Calculated properties

crystal, symmetry, method, remark, formation energy [eV per atom], experiment
Ga4NiPdTi2, "Amm2, orthorhombic", r2SCAN, -, -0.50, -
bismuth(III) arsenate, "I41/amd, tetragonal", PBEsol, -, -1.37, BiAsO4 (phase not stated): formation enthalpy = -795.21 kJ/mol (298.15 K)
Pb4Po3Te, "Pm-3m, cubic", PBEsol, -, -0.26, -
La3CuSnS7, P63, r2SCAN, -, -1.82, -
TaHfS2Te2, "P3m1, trigonal", rVV10, -, -0.91, -
Hg4CdTe5, "I-4, tetragonal", HSE06, -, -0.34, -
Ag4CdHgBr8, Amm2, optB88-vdW, -, -0.75, -
CrNi3, I4/mmm, r2SCAN, -, 0.02, -
PtZr2S4Se2, "Cm, monoclinic", rev-vdW-DF2, -, -1.18, -
SnAsTe3, P21/m, PBEsol, -, -0.08, -
CuLaMg2Ba, "P4/mmm, tetragonal", r2SCAN, -, 0.03, -
VPdCoNi, Pmmm, RPA@PBEsol, doubtful: it includes the strain energy of another functional's geometry, -0.13, -
AuRu9Fe2, "P4/mmm, tetragonal", PBEsol, -, 0.21, -
Ru7Ir, "Fm-3m, cubic", MACE-MPA-0 (machine-learned potential), -, 0.07, -
BaLi2SiSe4, "I-42m, tetragonal", HSE06, -, -1.39, -
Ge4SeTe3, "Pm, monoclinic", rev-vdW-DF2, -, -0.13, -
PbBa2SrTe4, "P2/m, monoclinic", PBEsol, -, -1.40, -
HgInAu4Ag2Mg4, "P2/m, monoclinic", PBEsol, -, -0.39, -
Sn2AgCo9, "P-3m1, trigonal", r2SCAN, doubtful: it includes the strain energy of another functional's geometry, 0.21, -
GeSb2S4, "R3m, rhombohedral", r2SCAN+rVV10, -, -0.26, -
Cd2MgSSe2, "Cm, monoclinic", optB86b-vdW, doubtful: it includes the strain energy of another functional's geometry, -0.85, -
C6H21GaN3P, "Cc, monoclinic", r2SCAN+D3(BJ), -, -0.15, -
GaPt2PdSc4, "R-3m, rhombohedral", HSE06, -, -1.14, -
Sn3Ga2In2, "P-1, triclinic", HSE06, -, 0.10, -
Ba5Sb2OTe, "P4/mmm, tetragonal", MACE-MPA-0 (machine-learned potential), -, -1.57, -
Au4RhSc5, "P4/mmm, tetragonal", vdW-DF-C09, doubtful: it includes the strain energy of another functional's geometry, -0.85, -
tantalum(IV) sulfide, "P21/c, monoclinic", PBEsol, -, -0.96, "TaS2 (P63/mmc): formation enthalpy = -354 kJ/mol (powder, Kubaschewski's thermochemical tables)"
Ca2LaPt2PdGa3, Amm2, optPBE-vdW, doubtful: it relaxed to a cell whose proportions differ from the given one's by over 8%, -0.90, -
Sn2Ge2SeTe3, "I4/mmm, tetragonal", PBEsol, -, -0.18, -
In4B2P3As3, "P3m1, trigonal", PET-OMAD-S (machine-learned potential), -, 0.13, -
Al3Au4La, "P4/mmm, tetragonal", r2SCAN, -, -0.59, -
C14H14N4O4, "P-1, triclinic", r2SCAN+rVV10, doubtful: it includes the strain energy of another functional's geometry, -0.25, -